1. hexagonal trisodium phosphide: MACE-MPA-0+D3(BJ) (machine-learned potential) volume 22 Å³/atom [measured: volume 23.32 Å³/atom (165 K, diffraction)]